DFT results

At the DFT-HSE06 level, a Nb substitutional on Ta in intermetallic Ti₃TaRu₂ (P4/mmm, tetragonal) (sublattice concentration 1/4) shows a density of states N(E) averaged over approximately EF ± 0.4 eV of 0.476 states/eV per atom.
At the DFT-PBEsol level, a neutral Nb-on-Al antisite (next to 8 Al, 2 Mo and 2 Ta) in TaNbMoAl9 (Cm) (36-atom cell) shows a density of states N(E) averaged over approximately EF ± 0.4 eV of 0.315 states/eV per atom, a total magnetic moment per cell of 0.000 μB and a maximum site-projected spin moment of 0.000 μB.
At the r2SCAN+D3(BJ)-ATM level, intermetallic Sr₂MgAu₃Al₄ (P4̄m2, tetragonal) shows a density of states N(E) averaged over approximately EF ± 0.4 eV of 0.462 states/eV per atom.
At the HISS level, LaRuIrAs2 (I-4m2) shows a density of states N(E) averaged over approximately EF ± 0.4 eV of 0.317 states/eV per atom.
According to r2SCAN-L, Ga₂AlNAs₂ (P3m1, trigonal) has a density of states N(E) averaged over approximately EF ± 0.4 eV of 0.084 states/eV per atom.
At the r2SCAN+D3(BJ) level, a Zr substitutional on Hf (site 2 of 4) in Hf₄S₃Se₄Te (P3m1, trigonal) (6.25% Zr substitution) (remark: doubtful: the k-mesh, or the interpolation on it, may be too coarse) shows a density of states N(E) averaged over approximately EF ± 0.4 eV of 0.153 states/eV per atom.
According to vdW-DF2, strontium manganese zirconium nitride (SrMnZrN₃) (P2₁/m, monoclinic) has a density of states N(E) averaged over approximately EF ± 0.4 eV of 0.351 states/eV per atom, a spin polarisation of the electronic states near the Fermi level of -18.96 % and a maximum site-projected spin moment of 1.328 μB.
According to r2SCAN+D3(BJ), an I substitutional on Se in magnesium copper tin selenide (MgCu₂SnSe₄) (P4̄2m, tetragonal) (sublattice concentration 1/16) (remark: doubtful: the average over energy may be far from the value at the Fermi level itself, and can even change the other way) has a density of states N(E) averaged over approximately EF ± 0.4 eV of 0.117 states/eV per atom.
At the DFT-r2SCAN level, a neutral Co-on-W antisite in intermetallic W₂CoPt (I4/mmm, tetragonal) (cell size N_atoms = 36) shows a density of states N(E) averaged over approximately EF ± 0.4 eV of 0.628 states/eV per atom, a spin polarisation of the electronic states near the Fermi level of 15.43 %, a total magnetic moment per cell of 9.342 μB and a maximum site-projected spin moment of 1.835 μB.
At the r2SCAN+SOC level, a neutral Sn-on-Ca antisite (site 1 of 2) in calcium tin bismuth oxide (Ca₂SnBiO₆) (R3, rhombohedral) (cell size N_atoms = 30) (remark: doubtful: the average over energy may be far from the value at the Fermi level itself, and can even change the other way) shows a density of states N(E) averaged over approximately EF ± 0.4 eV of 0.084 states/eV per atom.
According to r2SCAN+D3(BJ), a neutral K vacancy in potassium silver copper fluoride (K₂AgCuF₆) (I4/mmm, tetragonal) (cell size N_atoms = 30) (remark: doubtful: the cells may differ in a second way, such as a distortion that only some of them made, so their differences needn't come from the stated change) has a density of states N(E) averaged over approximately EF ± 0.4 eV of 0.298 states/eV per atom.
At the DFT-r2SCAN level, TaMo₃Ge₄Si₄ (Pm, monoclinic) shows a density of states N(E) averaged over approximately EF ± 0.4 eV of 0.202 states/eV per atom.
According to BLYP, a neutral Cr interstitial in TiCrC (R3m) (36-atom cell) has a density of states N(E) averaged over approximately EF ± 0.4 eV of 0.825 states/eV per atom.
According to TM, K2HfTaO6 (Fm-3m) has a density of states N(E) averaged over approximately EF ± 0.4 eV of 0.476 states/eV per atom.
At the mBEEF level, a neutral Co-on-Ru antisite (site 1 of 4) in intermetallic Ru₇CoAl₈ (Cmmm, orthorhombic) (cell size N_atoms = 32) shows a density of states N(E) averaged over approximately EF ± 0.4 eV of 0.669 states/eV per atom.
At the DFT-PBEsol level, a Pt substitutional on Sn in intermetallic IrSn₂ (Fm3̄m, cubic) (sublattice concentration 1/16) shows a density of states N(E) averaged over approximately EF ± 0.4 eV of 0.451 states/eV per atom.
At the DFT-PBEsol level, intermetallic CrPd₂Au (P4/mmm, tetragonal) shows a density of states N(E) averaged over approximately EF ± 0.4 eV of 0.909 states/eV per atom, a spin polarisation of the electronic states near the Fermi level of 74.16 %, a G_Hill of 76.86 GPa, a polycrystalline Young's modulus (Hill) of 202.3 GPa, an elastic tensor component C11 of 252.4 GPa and an elastic tensor component C12 of 136.1 GPa.
At the r2SCAN+SOC level, a neutral Ir-on-In antisite in Ba3Ir4In4 (I-42m) (33-atom cell) shows a density of states N(E) averaged over approximately EF ± 0.4 eV of 0.626 states/eV per atom.
According to DFT-r2SCAN, lanthanum zirconium silicide (LaZr₇Si₄) (Imma, orthorhombic) (dopants far apart) has a density of states N(E) averaged over approximately EF ± 0.4 eV of 0.693 states/eV per atom and a defect pairing energy (negative when pairing is favourable) of -0.137 eV.
At the DFT-PBEsol level, a neutral Pt-on-Au antisite in Y3Pt2Au3 (P31m) (24-atom cell) shows a density of states N(E) averaged over approximately EF ± 0.4 eV of 0.543 states/eV per atom.
According to TM, As substituting for N in VTi3C3N (R3m) (1 in 4) has a density of states N(E) averaged over approximately EF ± 0.4 eV of 0.332 states/eV per atom.
At the DFT-r2SCAN level, RhAgTe4 (P2/m) shows a density of states N(E) averaged over approximately EF ± 0.4 eV of 0.336 states/eV per atom.
At the TM level, Hg substituting for Al in L12 TiAl3 (Pm-3m) (1 in 24) shows a density of states N(E) averaged over approximately EF ± 0.4 eV of 0.537 states/eV per atom.
At the DFT-HSE06 level, a S substitutional on C in Ti₃C₂Si MAX phase (sublattice concentration 1/16) shows a density of states N(E) averaged over approximately EF ± 0.4 eV of 0.267 states/eV per atom.
According to AM05, intermetallic Hf₃Zr₃NiBi₂ (P31m, trigonal) has a density of states N(E) averaged over approximately EF ± 0.4 eV of 0.766 states/eV per atom.
At the DFT-HSE06 level, cubic iron germanide shows a density of states N(E) averaged over approximately EF ± 0.4 eV of 0.305 states/eV per atom, a spin polarisation of the electronic states near the Fermi level of -7.20 % and a maximum site-projected spin moment of 2.680 μB. Experimentally, it has an ordered moment of 1 μB (cubic B20, for Fe, quoted from earlier work).
According to r2SCAN+SOC, a neutral Y vacancy in Mg2Y2Cu (C2/c) (30-atom cell) has a density of states N(E) averaged over approximately EF ± 0.4 eV of 0.792 states/eV per atom.
At the DFT-PBEsol level, a F substitutional on O (5-fold site) in perovskite lanthanum titanium trioxide (Pnma, orthorhombic) (8.33% F substitution) shows a density of states N(E) averaged over approximately EF ± 0.4 eV of 0.505 states/eV per atom.
According to DFT (LDA), Ca2Zn3Ga4Si (C222) has a density of states N(E) averaged over approximately EF ± 0.4 eV of 0.262 states/eV per atom.
At the r2SCAN+SOC level, Cl substituting for S (next to 3 In and 1 Rh) in RhIn2S4 (Imma) (1 in 16) shows a density of states N(E) averaged over approximately EF ± 0.4 eV of 0.230 states/eV per atom.
At the HISS level, a neutral Sr vacancy in intermetallic Ba₈Sr₂Ca (P1̄, triclinic) (cell size N_atoms = 33) shows a density of states N(E) averaged over approximately EF ± 0.4 eV of 1.323 states/eV per atom.
At the BLYP level, Ba₂Pd₆SiP (R3̄m, rhombohedral) shows a density of states N(E) averaged over approximately EF ± 0.4 eV of 0.352 states/eV per atom.